DFT results

Task: estimate the evGW0 result for olivine dimagnesium silicate.
Answer: theoretical energy band gap 8.75 eV
In experiments on it, the optical gap is 7.5 eV (forsterite, single crystal, onset of absorption, possibly excitonic, band gap may be higher, optical transmission).

Task: estimate the DFT-r2SCAN result for Ag<sub>2</sub>Al<sub>2</sub>Te<sub>3</sub>S (space group C2).
Answer: volume 28.0 A^3/atom

Q: What does DFT-r2SCAN give for Sc<sub>2</sub>AsSe (space group P6<sub>3</sub>/mmc)?
A: The root mean square Fermi velocity is 4.35 10⁵ m/s, the ω<sub>p</sub>,a is 4.19 eV, the plasma frequency along the b axis is 4.19 eV and the c-axis plasma energy ħω_p is 1.91 eV.

Q: What does optB86b-vdW give for As<sub>3</sub>Se<sub>2</sub> (space group R-3m)?
A: The theoretical energy band gap is 0.00 eV.
Experimentally, As3Se2 (amorphous) has an optical gap of 1.85 eV (film, unimplanted, optical absorption).

Task: estimate the DFT-r2SCAN result for Fe<sub>3</sub>CoGa (space group R-3m).
Answer: formation energy per atom -0.14 eV/atom

Q: What does AMSET without the carriers' screening of phonons (r2SCAN's bands fitted to HSE06's, with spin-orbit coupling) give for W<sub>7</sub>MoSe<sub>16</sub> (space group P-6m2)?
A: The μ<sub>h</sub> (AMSET, 300 K) is 1047 cm2/V·s, the (S²σ)_max for hole doping (AMSET, T = 300 K) is 33.6 μW/(cm K²), the AMSET thermopower at 300 K for 10¹⁹ cm⁻³ hole doping is 357 uV/K, the maximum p-type thermoelectric figure of merit at 300 K (assumed κ<sub>L</sub>) is 0.72, the AMSET hole mobility along the second-best axis at 300 K is 1381 cm2/V·s and the ratio of POP to total scattering rate for holes in the pristine crystal at T = 300 K is 65 %.

Q: What does r2SCAN+rVV10 give for the (11-20) surface plane of NbBe<sub>2</sub> (space group P6<sub>3</sub>/mmc)?
A: The E<sub>vac</sub> − E<sub>F</sub> is 4.75 eV.

Q: What does r2SCAN+U give for SnVO4 (space group Cmmm) (remark: without scattering by spins)?
A: The a-axis lattice thermal conductivity κ<sub>lat</sub> at 300 K (r2SCAN+U, phonon BTE) is 22.43 W/(m·K), the lattice thermal conductivity along the b axis at 300 K (BTE, r2SCAN+U) is 16.27 W/(m·K), the c-axis lattice thermal conductivity at 300 K from the Boltzmann transport equation with r2SCAN+U is 28.22 W/(m·K), the phonon thermal conductivity κ<sub>ph</sub> in the direction where it is highest, from the Boltzmann equation with r2SCAN+U at 300 K is 28.22 W/(m·K) and the directionally averaged isotopically pure lattice thermal conductivity κ<sub>lat</sub> at 300 K from the Boltzmann transport equation with r²SCAN+U is 22.71 W/(m·K).

Task: estimate the B3LYP, of the electrons alone, at long wavelengths result for Ga3AlN4 (space group Cm).
Answer: Δn 0.031 and refractive index 2.204

Q: What does r2SCAN+U give for Li<sub>7</sub>W<sub>5</sub>O<sub>16</sub> (space group P1)?
A: The formation energy per atom is -2.23 eV/atom.

Task: estimate the DFT-r2SCAN result for Hf<sub>3</sub>Zr<sub>2</sub>Si<sub>4</sub> (space group P4<sub>1</sub>2<sub>1</sub>2).
Answer: volume 18.0 A^3/atom

Q: What does DFT-HSE06 give for Na<sub>2</sub>HfSi<sub>2</sub>O<sub>7</sub> (space group P-1) (temperature: 300)?
A: The lattice thermal conductivity along the most conductive direction at 300 K from the Boltzmann transport equation with HSE06 is 2.44 W/(m·K), the mean phonon thermal conductivity κ<sub>ph</sub> at 300 K for isotopically pure material (Boltzmann transport, HSE06) is 2.20 W/(m·K), the τ<sub>4ph</sub>⁻¹/τ<sub>tot</sub>⁻¹ for heat-carrying phonons at T = 300 K (HSE06, Boltzmann equation) is 16.4 %, the phonon mean free path at 50% cumulative lattice thermal conductivity at 300 K (BTE, HSE06) is 12.9 nm, the lattice thermal conductivity along the a axis at 300 K from the Boltzmann transport equation with HSE06 is 2.35 W/(m·K) and the lattice thermal conductivity along the b axis at 300 K from the Boltzmann transport equation with HSE06 is 2.01 W/(m·K).

Q: What does anisotropic Eliashberg theory in r2SCAN give for La<sub>3</sub>Ni<sub>2</sub>B<sub>2</sub>N<sub>3</sub> (space group I4/mmm)?
A: The anisotropic Eliashberg T<sub>c</sub> (r2SCAN) is 1.8 K.
Experimentally, La3Ni2B2N3 (I4/mmm) has a superconducting temperature of 12 K (the lower end of 12–13 K).

Q: What does r2SCAN+U with independent particles and HSE06's gap, at long wavelengths give for Co<sub>2</sub>Mn<sub>3</sub>O<sub>8</sub> (space group Pmn2<sub>1</sub>) (gap: HSE06, wavelength: 589, thickness: 500)?
A: The zero-frequency IPA refractive index n(0) is 2.52 and the long-wavelength birefringence in the independent-particle approximation is 0.184.

Q: What does DFT-r2SCAN give for the (10-10) surface plane of NaAg<sub>3</sub>Al<sub>2</sub> (space group P6/mmm)?
A: The specific surface energy is 0.86 J/m².

Task: estimate the DFT-r2SCAN result for LaMgNi<sub>2</sub>Ge<sub>2</sub> (space group P-3m1).
Answer: volume 17.6 A^3/atom

Q: What does r2SCAN+rVV10 give for K2CdSnO4 (space group C2)?
A: The density is 4.52 g/cm³, the E<sub>compound</sub> − E<sub>competing</sub> phases is 68 meV/atom and the E<sub>coh</sub> is 3.90 eV/atom.

Task: estimate the r2SCAN+rVV10 result for Sb3Te2 (space group R-3m).
Answer: α<sub>V</sub>/3 at 300 K (r2SCAN, full QHA) 19.8 ppm/K and proportion of the positive part of the thermal expansion coefficient α at 300 K cancelled by phonons with Grüneisen parameter γ < 0, from r2SCAN with van der Waals corrections 0.00 %

Q: What does r2SCAN, for the best-conducting or the mean polarisation give for Sc2HfSe4 (space group Cmmm) (remark: above a zero of ε1 at 1.69 eV that is too damped to count)?
A: The lowest plasmon energy for the electric field along the most conductive direction or averaged over directions is 10.96 eV.

Q: What does DFT-HSE06 give for CuHgMn<sub>2</sub>O<sub>6</sub> (space group C2/m) (temperature: 300)?
A: The τ<sub>4ph</sub>⁻¹/τ<sub>tot</sub>⁻¹ for heat-carrying phonons at T = 300 K (HSE06, Boltzmann equation) is 7.6 % and the phonon mean free path at 50% cumulative lattice thermal conductivity at 300 K (BTE, HSE06) is 77.7 nm.

Q: What does DFT-r2SCAN give for the (001) surface of PbSc2Te4 (space group P2/m)?
A: The VBM depth below vacuum is 4.15 eV.

Q: What does DFT-r2SCAN give for MgNiAl<sub>3</sub> (space group P2<sub>1</sub>/m)?
A: The root mean square Fermi velocity is 7.88 10⁵ m/s, the ω<sub>p</sub>,a is 4.80 eV, the plasma frequency along the b axis is 6.62 eV and the c-axis plasma energy ħω_p is 5.90 eV.

Q: What does DFT-r2SCAN give for Sc<sub>2</sub>SeS<sub>2</sub> (space group Immm)?
A: The modulus of rigidity (G) is 38 GPa and the Young's modulus is 94 GPa.

Q: What does Boltzmann equation in r2SCAN give for SrPt<sub>3</sub>O<sub>6</sub> (space group Cmmm)?
A: The coherence fraction κ<sub>C</sub>/(κ<sub>P</sub> + κ<sub>C</sub>) at 300 K from r2SCAN BTE calculations is 0.34 %, the κ<sub>ph</sub> anisotropy (most conductive over least conductive direction) at T = 300 K in r2SCAN is 1.29, the κ<sub>lat</sub> along the lowest-conductivity axis (T = 300 K, r²SCAN) is 33.95 W/(m·K), the average frequency-normalised phonon broadening at 300 K at the r2SCAN level is 0.5 % and the κ<sub>l</sub>,avg (300 K, phonon BTE, r2SCAN) is 38.51 W/(m·K).